First-principles data

r²SCAN gives Ag2In2SeS3 [C2] (+1.5% biaxial strain in the (001) plane) an average volume per atom of 25.7 Å³/atom.

DFT-LDA gives Zr2Ir2BiSb [P-4m2] an average volume per atom of 21.0 Å³/atom.

HSE predicts that LaCrO3 [R-3c] (remark: not the ground state) has a heat of formation of -3.04 eV atom⁻¹. Measurements on LaCrO3 (Pnma) find a formation enthalpy of -1536 kJ/mol (298.15 K, from solid-state cell emf measured at 875-1175 K).

r²SCAN gives K4SeTe [R-3m] a total (electronic + ionic) dielectric constant of 5.7.

B3PW91 gives Cd2GeSiN4 [I-4] a theoretical band gap Eg of 2.90 eV.

r²SCAN predicts that MgSbO3 [R-3] has a wavenumber of the lowest-lying optical phonon at the Brillouin zone centre (negative if imaginary) of 113.6 cm⁻¹, a one-third of the trace of the high-frequency dielectric tensor of 4.777, an isotropically averaged refractive index n(λ → ∞) of 2.186 and a birefringence (ne − no) of -0.070.

GGA-PBEsol gives Pt3Pd6TlCd2 [C2/m] an incompressibility of 184 GPa.

optPBE-vdW predicts that Hg2Mn2S3Te [Pm] has an average volume per atom of 24.7 Å³/atom.

r²SCAN gives Mg2PbSnS4 [Pmm2] a heat of formation of -1.05 eV atom⁻¹.

r²SCAN gives LiNbO2 [P63/mmc] (+3% uniaxial strain along [11-20]) a direction-averaged lattice contribution to the thermal conductivity at 300 K of 16.79 W/m·K, a lattice contribution to the thermal conductivity normal to the c axis at 300 K of 22.98 W/m·K, a c-axis phonon thermal conductivity κph at T = 300 K of 4.418 W/m·K and a directionally averaged lattice thermal conductivity at 300 K without isotope scattering of 17.05 W/m·K.

GGA-PBEsol predicts that Ti3C2N [P-3m1] (+2.4% uniaxial strain along [1-100]) has a wavenumber of the lowest-lying optical phonon at the Brillouin zone centre (negative if imaginary) of 182.5 cm⁻¹.

GGA-PBEsol gives RbK2NaBr4 [P2/m] a total (electronic + ionic) dielectric constant of 7.2.

r2SCAN+SOC gives TiTa2WN4 [P3m1] a heat of formation of -1.18 eV atom⁻¹.

HSE gives AgCoSe2 [I-42d] a magnetization M of 0.25 μB per atom.

GGA-PBEsol predicts that K2BeO2 [I4/mmm] has a heat of formation of -1.79 eV atom⁻¹.

mBEEF predicts that RbKSe [Pnma] has a conduction-band effective mass of 0.32 m_0.

r2SCAN+D3(BJ) predicts that Ti3S3Se2Te [Cm] has a mean interatomic distance between titanium and its 6 nearest neighbouring atoms of 2.519 Å.

PET-OMat-S (machine-learned potential) gives Zn2SnPbSb4 [I-4] (at 1.5 GPa) a wavenumber of the lowest-lying optical phonon at the Brillouin zone centre (negative if imaginary) of 37.21 cm⁻¹.

GGA-PBEsol gives Sr2PdPtH8 [C2/m] a reciprocal of the direction-averaged inverse hole effective mass of 0.544 m_0, a G_VRH of 19.06 GPa, a Young's modulus (Voigt–Reuss–Hill average) of 49.62 GPa, an ω_max(Γ) of the simulation cell of 2088 cm⁻¹, an energy of mixing ΔE_mix (reference states: SrPtH4 and SrPdH4, both in space group Immm) of 0.141 meV atom⁻¹ and a Hill-averaged Poisson ratio of 0.302.

LDA+SOC gives wurtzite CdSe [P63mc] (-1% biaxial strain in the (10-10) plane) a theoretical lowest direct bandgap of 0.247 eV. In experiments on unstrained CdSe (P63mc), the band gap is 1.73 eV (bulk).

MACE-MPA-0 (machine-learned potential) gives ordered LaAl0.75Ga0.25 [Cm] (remark: doubtful: the cell and its end members may not have kept one structure) an energy of mixing ΔE_mix (reference states: LaGa and LaAl, both in space group Cmcm) of -0.739 meV atom⁻¹.

HSE predicts that Ga6PAs4Sb [Pmm2] has a theoretical lowest direct bandgap of 1.169 eV.

HSE12s predicts that CsRbBr2F2 [I4mm] has a theoretical band gap Eg of 3.82 eV.

EAM (force field) gives MgZrCo [Cmcm] (remark: doubtful: it relaxed to a cell whose proportions differ from the given one's by over 8%) an incompressibility of 100 GPa.